Computed values

| compound | space group | case | theory | remark | energy of formation [eV per atom] | measured |
|---|---|---|---|---|---|---|
| BaAl2PbO6 | R32 | - | PBE | - | -2.13 | - |
| α-cristobalite SiO2 | P43212 | - | PBE+D3 | doubtful: it includes the strain energy of another functional's geometry | -2.74 | formation enthalpy = -216.9 kcal/mol (α-cristobalite, 298 K) |
| In2GaP3 | P3m1 | - | PBEsol | - | -0.25 | - |
| Li2La2GaSi2 | Cmc21 | - | PBEsol | - | -0.59 | - |
| TaWCN | P4/mmm | - | PBEsol | - | -0.36 | - |
| GaAlBi2 | Cm | - | r2SCAN | doubtful: it includes the strain energy of another functional's geometry | 0.01 | - |
| RbLiTa2O6 | R32 | - | PBE | doubtful: it includes the strain energy of another functional's geometry | -2.55 | - |
| Au2Ag | P63/mmc | - | PBE | - | 0.02 | - |
| CdCl2 | Pnnm | - | rSCAN | doubtful: it includes the strain energy of another functional's geometry | -1.32 | CdCl2 (R-3m): formation enthalpy = -389 kJ/mol (298 K) |
| PtCu2 | Immm | - | LDA | - | -0.11 | - |
| ZrTiN2 | C2/m | - | PBE | - | -1.70 | - |
| Cd2MnO4 | Fmmm | - | PBE | doubtful: it includes the strain energy of another functional's geometry | -1.15 | - |
| SnMoS2Se2 | Cm | - | PBE | doubtful: it includes the strain energy of another functional's geometry | -0.29 | - |
| scheelite-type CeAsO4 | - | - | MACE-MPA-0 (machine-learned potential) | - | -2.43 | - |
| HfNbRu2Mo4 | P4/mmm | - | r2SCAN | - | 0.08 | - |
| Na2LuAgI6 | Fm-3m | - | PET-OMAD-S+D3(BJ) (machine-learned potential) | - | -1.08 | - |
| FeCo2MnNi4 | P-4m2 | - | r2SCAN | doubtful: it includes the strain energy of another functional's geometry | -0.11 | - |
| TaW2Mo2C5 | P-6m2 | P-6m2 atomic arrangement with 7% mixed pairs | PET-MAD-S 1.6 (machine-learned potential) | - | -0.25 | - |
| Al2B2N3Sb | R3m | - | PBE+D3(BJ) | - | -0.49 | - |
| BP | P63/mmc | - | PBE+D3(BJ) | - | 0.01 | BP (F-43m): formation enthalpy = -115 kJ/mol (give or take 0.024, from β-rhombohedral boron and white phosphorus, at 298 K, by fluorine combustion calorimetry) |
| YAlN2 | P4/mmm | - | PBEsol | - | -1.14 | - |
| BiPS3 | - | sheet | PET-OMat-S (machine-learned potential) | - | -0.14 | - |
| Pt3PdSi4 | Pm | - | SevenNet-0 (machine-learned potential) | - | -0.64 | - |
| TaNbW5Mo | R3m | - | optB86b-vdW | doubtful: it includes the strain energy of another functional's geometry | -0.07 | - |